Calculated properties

When Ga2Se5 (C2/m) is calculated with vdW-DF3-opt2, the formation enthalpy is -0.38 eV per atom.
We ran r²SCAN on CaY3Rh8 (R3m) and found that its net magnetization is 0.00 μB/atom.
When Ti5Mn4Cu (P4/mmm) is calculated with r²SCAN, the density ρ is 6.32 g/cm^3, the energy relative to competing phases is 10 meV/atom, the cohesive energy Ec is 4.14 eV per atom and the electronic density of states at the Fermi level N(EF) is 0.93 per eV per atom.
We ran r²SCAN on MnCo3Ga4 (I4/mmm) and found that its net magnetization is 0.00 μB/atom.
When a (112)-oriented surface of PrRhGe3 (I4mm) is calculated with r²SCAN, the surface energy per unit area is 1.03 J m-2.
We ran r²SCAN+rVV10 on Cs3Ag3Sb2 (R-3m) and found that its modulus of rigidity is 7.8 GPa and its E is 20.6 GPa.
When CrGa4 (Im-3m) is calculated with r²SCAN, the net magnetization is 0.00 μB/atom.
When SrMn4O8 (C2/m) is calculated with HSE, the computed Eg (direct) is 2.95 eV, the density ρ is 4.05 g/cm^3 and the energy relative to competing phases is 1 meV/atom.
When LiSi2N3 (Cmc21) is calculated with r²SCAN+rVV10, the net magnetization is 0.00 μB/atom.
We ran optB86b-vdW on PdSe6I2 (P-1) and found that its formation enthalpy is -0.07 eV per atom.
We ran HSE06, with r²SCAN's spin-orbit correction on Ag2GeS3 (Cmc21) and found that its computed cell absorber Eg is 1.63 eV. In the lab, Ag2GeS3 (Cmc21) shows a band gap of 1.98 eV (optical absorption edge).
We ran diffusion Monte Carlo on cohesion (with LDA's fixed nodes, against r²SCAN) on α-AlPO4 and found that its change in cohesive energy on going from DFT to diffusion QMC is -0.02 eV per atom.
When melilite-type Ba2CuGe2O7 is calculated with r²SCANh, the band gap calculated with the r2SCANh hybrid functional is 2.97 eV and the Eg,dir − Eg (r2SCANh) is 0.00 eV.
We ran r²SCAN on Hf2ZrNi4Si4 (Immm) (temperature: 300) and found that its fractional four-phonon contribution to the inverse lifetime of heat-carrying phonons at 300 K from Boltzmann transport theory at the r2SCAN level is 4.0 % and its Λ at κ_cum/κL = 0.5 (r2SCAN phonon BTE, 300 K) is 98.2 nm.
We ran r²SCAN on BiSc6Se4 (Cmcm) and found that its computed energy band gap is 0.00 eV.
We ran r²SCAN on TiSn2 (Fddd) and found that its computed energy band gap is 0.00 eV.
We ran r²SCAN on CaZn2 (Imma) and found that its formation enthalpy is -0.32 eV per atom. Experiment gives it a formation enthalpy of -22.5 kcal/mol (298 K).
We ran r²SCAN on the (100) surface of Zn2CrN3 (Cmc21) and found that its surface energy per unit area is 1.22 J m-2.
When Ag4ZrSe4 (I-42m) is calculated with r²SCAN, the density ρ is 5.92 g/cm^3, the energy relative to competing phases is 43 meV/atom and the cohesive energy Ec is 3.60 eV per atom.
When ZrMn6Si6 (P6/mmm) is calculated with r²SCAN, the density ρ is 5.80 g/cm^3, the energy relative to competing phases is 3 meV/atom, the cohesive energy Ec is 4.52 eV per atom and the electronic density of states at the Fermi level N(EF) is 0.23 per eV per atom.
When Ti3WC4 (R-3m) is calculated with r²SCAN+DMFT at 600 K with a fixed double counting, paramagnetic, the Eg (DMFT, paramagnetic) is 0.0 eV, the ratio of the DMFT effective mass to the band mass is 1.04, the γ_DMFT per f.u. is 4.1 mJ/(mol K²), the largest unscreened (instantaneous) local moment along one axis within DMFT is 1.48 μ_B and the maximum persistent local magnetic moment along one axis in the paramagnetic state (DMFT) is 0.08 μ_B.
When As2S5 (Fdd2) is calculated with the RPA on formation and cohesion (on r²SCAN's orbitals), the atomisation energy per atom within the random phase approximation (RPA) is 2.83 eV per atom.
We ran r²SCAN+rVV10 on 2H-MoS2 (P63/mmc) and found that its average volume per atom is 18.1 Å³ per atom. Experimentally, it has a volume of 17.86 Å³/atom (diffraction).
We ran the RPA on formation and cohesion (on r²SCAN's orbitals) on Y2ZrN3 (P-3m1) (remark: from hcp Zr) and found that its RPA formation energy is -1.90 eV per atom.